Task: estimate the r2SCAN result for orthorhombic B2 Hf2 Mo1 (#65).
Answer: density 11.79 g/cm³, energy above competing phases 77 meV/atom, cohesive energy 6.76 eV/atom and states at Fermi level 0.62 per eV per atom

Q: What does r2SCAN give for monoclinic N3 Na1 Zr2 (#12) (remark: without LO-TO splitting)?
A: The highest zone-center phonon is 642 cm-1.

Task: estimate the r2SCAN result for hexagonal Be3 Li2 Si1 (#194).
Answer: density 1.72 g/cm³, energy above competing phases 89 meV/atom, cohesive energy 3.26 eV/atom and states at Fermi level 0.07 per eV per atom

Q: What does time-dependent LDA give for hexagonal C5 Mo4 Re1 (#187)?
A: The main peak of electron energy loss by TDDFT is 27.9 eV.

Q: What does r2SCAN give for rhombohedral B2 Hf1 O1 Zr1 (#160)?
A: The magnetic moment is 0.00 μB/atom.

Q: What does PET-MAD, harmonic, on a structure that the potential relaxed and DFT didn't give for rhombohedral Na5 O12 P3 Zr1 (#155)?
A: The lowest optical phonon at Γ (negative if imaginary) by a learned potential is -71 cm⁻¹, the highest phonon at Γ without the LO shift by a learned potential is 1151 cm⁻¹, the lowest phonon among the waves that double the cell (negative if imaginary) by a learned potential is -81 cm⁻¹, the most imaginary phonon (negative, or 0 if there is none) by a learned potential is -81 cm⁻¹ and the top of the phonon spectrum by a learned potential is 1180 cm⁻¹.

Task: estimate the r2SCAN result for tetragonal Ca1 F6 Zr1 (#84) (remark: without LO-TO splitting).
Answer: highest zone-center phonon 595 cm-1
In experiments on Ca1 F6 Zr1 (Fm-3m), the highest zone-centre phonon is 637 cm⁻¹ (powder, 295 K, micro-Raman).

Q: What does PBEsol give for hexagonal C1 Os1 Tc2 (#187)?
A: The logarithmic mean energy of the phonons that couple is 30.0 meV, the London penetration depth without defects is 36 nm, the coherence length without defects is 1907 nm and the product of λ and the phonons' mean square energy is 616 meV².

Task: estimate the HSE06 result for monoclinic ordered SrCd0.5Zn0.5O2 (#11).
Answer: volume 14.4 Å³/atom

Task: estimate the r2SCAN+rVV10 result for rhombohedral Li1 S1 Si6 (#166).
Answer: magnetic moment 0.00 μB/atom

Q: What does r2SCAN+rVV10 give for cubic Pt1 S1 Se1 (#216)?
A: The density-of-states mass of the electrons is 0.738 mₑ, the electron mass in the lightest direction is 0.35 mₑ, the electron mass in the heaviest direction is 0.349 mₑ, the electrons' distance to the next band at their edge is 0.07 eV, the density-of-states mass of the holes is 15.179 mₑ and the hole mass in the lightest direction is 2.542 mₑ.

Q: What does PBEsol, Reuss's bound at 300 K give for orthorhombic Mo1 P2 (#36)?
A: The Reuss bulk modulus at 300 K by PBEsol is 184.1 GPa.
In experiments on Mo1 P2 (Cmc21), the bulk modulus is 238 GPa (equation-of-state fit to compression data).